First-principles data

H2Sb2ZrO6 (P-3m1) / LDA (remark: doubtful: it relaxed to a cell whose proportions differ from the given one's by over 8%) / atomic volume 13.9 Å^3/atom
CaMnAs (P4/nmm) / rVV10 / atomic volume 19.3 Å^3/atom
BaMg (Pm-3m) / MS-PBEl / atomic volume 42.4 Å^3/atom
ordered Rb0.5Cs0.5ZnAs0.5P0.5 (C2/m) / r2SCAN / atomic volume 28.4 Å^3/atom
TaTiRh4Al6 (I4/mmm) / PBEsol / atomic volume 14.1 Å^3/atom
Mg6SnS8 (Fm-3m) / r2SCAN / atomic volume 19.0 Å^3/atom
ZrNbSn (I4/mmm), +3% biaxial strain in the (110) plane / HSE06 / atomic volume 22.0 Å^3/atom
YbRu2Si2 (I4/mmm) / r2SCAN / atomic volume 16.5 Å^3/atom
CaMg3 (P6_3/mmc) / mBEEF / atomic volume 27.0 Å^3/atom
Li3ReO4 (I-42m) / SCAN+rVV10 / atomic volume 10.5 Å^3/atom
beta-HgS (F-43m) / LDA / atomic volume 24.7 Å^3/atom [measured: volume = 25.05 Å³/atom (diffraction)]
Ti3Mo2Ge3C8 (P3m1) / HSE06 / atomic volume 12.5 Å^3/atom
fluorite-type PtAl2 (Fm-3m) / PET-OMAD-S (machine-learned potential) / atomic volume 17.1 Å^3/atom [measured: volume = 17.20 Å³/atom (diffraction)]
Ta2V3Nb (R-3m) / r2SCAN / atomic volume 15.8 Å^3/atom
V8Rh (I4/mmm), +2.4% uniaxial strain along [001] / r2SCAN / atomic volume 13.3 Å^3/atom
ZrCo2P2 (P-3m1), at 4.5 GPa / HSE06 / atomic volume 13.3 Å^3/atom
Au3In2Sn (R32) / HSEsol+SOC / atomic volume 21.7 Å^3/atom
Hf2Ag (I4/mmm) / PET-OMAD-S (machine-learned potential) / atomic volume 19.9 Å^3/atom
ordered Sn0.125Ge0.875 (I-42m) / PBEsol / atomic volume 24.2 Å^3/atom
orthorhombic PtSi (Pnma), +3% biaxial strain in the (100) plane / HISS / atomic volume 15.3 Å^3/atom [measured: unstrained PtSi (Pnma): volume = 14.79 Å³/atom (diffraction)]
CaMgPd2Ga2 (P-3m1) / PET-OMAD-S (machine-learned potential) / atomic volume 18.7 Å^3/atom
RuCuZnSn (F-43m) / HSE06 / atomic volume 15.0 Å^3/atom
BaSrAuBi (F-43m) / rSCAN / atomic volume 34.4 Å^3/atom
TeAsBr (P6_3mc) / r2SCAN+D3(BJ) / atomic volume 28.7 Å^3/atom
Sc2PbSnO6 (R3), +3% biaxial strain in the (0001) plane / HSE06 / atomic volume 13.5 Å^3/atom
ZnSnBi2 (I-42d), +0.75% uniaxial strain along [001] / HSE06 / atomic volume 34.9 Å^3/atom
ZnPt2Si2 (C2/m) / rev-vdW-DF2 / atomic volume 16.4 Å^3/atom
V2Fe (Cmcm) / HSE12s / atomic volume 11.9 Å^3/atom
Mo2ZrN (Cmmm) / rMS-RPBEl / atomic volume 14.7 Å^3/atom
V2MoRu (Fm-3m) / PBEsol / atomic volume 13.5 Å^3/atom
Ti2GaN (R-3m), at 10 GPa / PBEsol / atomic volume 12.0 Å^3/atom
AlBN2 (Pm), at 5 GPa / rev-vdW-DF2 / atomic volume 9.0 Å^3/atom